Within DFT-PBEsol, VNbO4 [I-4m2] is found to have a volume of 12 Å³/atom.

Within DFT-PBE, hcp Al [P63/mmc, no. 194] is found to have a volume of 17 Å³/atom. In experiments on Al (Fm-3m), the volume is 16.41 Å³/atom (diffraction).

Within DFT-PBE, Hf2GeSi3N8 [Pm, no. 6] is found to have a volume of 13 Å³/atom.

Within DFT-PBE, Al2AsSb [R3m, no. 160] is found to have a volume of 27 Å³/atom.

Within DFT-PBE, Nb2WTaMo [Amm2, no. 38] is found to have a volume of 17 Å³/atom.

Within DFT-PBE, ZrVSi [P4/nmm] is found to have a volume of 16 Å³/atom. When ZrVSi (P4/nmm) is measured, the volume is 16.41 Å³/atom (diffraction).

Within DFT-r2SCAN, GaAl3PSb3 [Pm, no. 6] is found to have a volume of 27 Å³/atom.

Within SevenNet-0 (machine-learned potential), YFeNiPt3 [P-6m2, no. 187] is found to have a volume of 17 Å³/atom.